First-principles data

Compound  Space group  System  experiment  Method  Remark  Result
rock-salt CdSe  -  (001) surface plane, 11.5 Å thick film  -  PET-OMAD-S (machine-learned potential)  -  specific surface energy 0.28 J/m^2
LiCl  Immm, No. 71  Se substitutional on Cl (SeCl), +1.5% biaxial strain in the (110) plane, 1/27 doping  -  PBE  -  total magnetization of the cell 1 μB; maximum site-projected spin moment 0.840 μB
zinc-blende CdTe  F-43m  (110) surface, 6.9 Å film  -  PBEsol  -  average distance from each atom to its closest neighbor 2.761 Å; z_max − z_min of the slab's atomic positions 4.958 Å; minimum interatomic distance 2.748 Å
GeSiO4  P-421m, No. 113  neutral O interstitial (O(i)), 24-atom supercell  -  PBEsol  -  maximum host-atom displacement 0.706 Å
chalcopyrite ZnGeAs2  I-42d  P substituting for As, 1 in 16  -  PBEsol  doubtful: it includes the strain energy of another functional's geometry  substitution energy E_sub -0.10 eV
HfZrGeTiO8  I-4, No. 82  -  -  r2SCAN+D3(BJ)-ATM  -  formation energy from the elements -3.12 eV per atom
RuNiSi4  P4/mmm, No. 123  -  -  PBEsol  -  a-axis lattice constant 3.852 Å; cell parameter along the c axis 5.615 Å
ScGa3Al2N6  P3m1, No. 156  -  -  PET-OMat-S (machine-learned potential)  -  C44 73.14 GPa; Poisson's ratio (Hill) 0.267
TaNb2C3  Immm, No. 71  (010) surface plane, 8.9 Å thick film  -  r²SCAN  -  density of states within about 0.2 eV of the Fermi energy 0.358 states/eV per atom
Cs2Ni3Se4  Fmmm, No. 69  -  -  PBE  -  calculated bandgap 0.59 eV
MgSnN2  R3m, No. 160  neutral Mg antisite on the Sn site (MgSn), 28-atom supercell  -  r²SCAN  -  total magnetization of the cell 2 μB
Na2O  Fm-3m, No. 225  (111) surface plane, 16.0 Å thick film  -  PBE  -  specific surface energy 0.38 J/m^2
rock-salt RbBr  -  (110) surface plane, 12.1 Å thick film  -  MACE-MPA-0 (machine-learned potential)  -  specific surface energy 0.25 J/m^2
K2AgAuO4  P-1, No. 2  -  -  PBEsol  -  θ_D from the mean sound velocity 274.9 K
Al4Se3S  P3m1, No. 156  Zn substitutional on Al (ZnAl) (site 2 of 4), 1 of 16 replaced  -  r2SCAN+D3(BJ)-ATM  doubtful  substitution energy E_sub 1.12 eV
TaNbC2  P-6m2  Bi substituting for Ta, 1 in 8  -  PBEsol  -  substitution energy E_sub 6.22 eV
InGa2AlO6  R3  neutral Ga vacancy (site 1 of 2), 40-atom cell  -  PBE  -  total magnetization of the cell 2.999 μB; maximum site-projected spin moment 0.343 μB
CrOCl  Pmmn, No. 59  -  band gap = 3.2 eV  r2SCAN+rVV10  -  calculated largest eigenvalue gap in the neighborhood of the Fermi level 1.438 eV; calculated E_gap (HOMO-LUMO) 1.438 eV
BaGe5  Imma, No. 74  -  volume = 23.24 Å³/atom (293 K, diffraction)  PBEsol  -  V/N 22.7 Å³/atom
LiAg2  P-3m1  (0001) surface, 20.6 Å film  -  PET-OMat-S (machine-learned potential)  -  specific surface energy 0.53 J/m^2
In4Te2SeS  Cm, No. 8  sheet, number of layers: 1  -  PET-MAD-S 1.6+D3(BJ) (machine-learned potential)  -  cleavage energy E_cl 0.31 J/m^2
WPdSi  Pnma  (001) surface, 14.9 Å film  -  PBE  -  specific surface energy 1.71 J/m^2
MoSTe  P63mc, No. 186  -  -  PBE+D3(BJ)  -  V/N 20.3 Å³/atom
Sn2GeSi  Cm, No. 8  (010) surface plane, 11.0 Å thick film  -  r2SCAN+rVV10  doubtful: it includes the strain energy of another functional's geometry  specific surface energy 0.71 J/m^2
ScAlN2  R-3m, No. 166  neutral missing Al atom (VAl), 28-atom supercell  -  PBEsol  -  mean outward displacement of first-shell atoms from the defect site 0.152 Å; maximum host-atom displacement 0.160 Å
ScBiGa2O6  R3, No. 146  -  -  MACE-MPA-0 (machine-learned potential)  -  G_H 56.97 GPa; modulus of elasticity (Hill average) 149.5 GPa; C11 247.9 GPa; C12 128.5 GPa; C13 72.12 GPa; C33 183.9 GPa
MnFeGe2  P21, No. 4  (100) surface plane, 4.6 Å thick film  -  LDA  -  magnetization M 1.22 μB/atom
Ge2SiN4  P21/m, No. 11  (010) surface plane, 7.5 Å thick film  -  HSE06@PBE  -  calculated direct band gap 2.222 eV
ScTaO4  I41/a, No. 88  -  -  r²SCAN  -  a-axis lattice constant 5.008 Å; cell parameter along the c axis 10.48 Å; crystallographic density D_x 7.324 g/cc; average distance from each atom to its closest neighbor 1.942 Å; Ta–neighbour distance averaged over the 4 closest atoms 1.897 Å
CuSi2P3  P3m1, No. 156  Ge substitutional on P (GeP) (next to 4 Si), 1 of 12 replaced  -  PBE  -  a-axis lattice constant 3.751 Å; cell parameter along the c axis 9.230 Å; average distance from the dopant site to its 4 nearest neighbors 2.383 Å; change in average atomic volume 1.408 %
InS  R3m, No. 160  sheet, layer count 4  -  HSE06@PBE  doubtful  EA 4.60 eV
Mg2ZnO3  Immm, No. 71  (010) surface plane, 4.3 Å thick film  -  PBE0@PBE  -  calculated bandgap 4.66 eV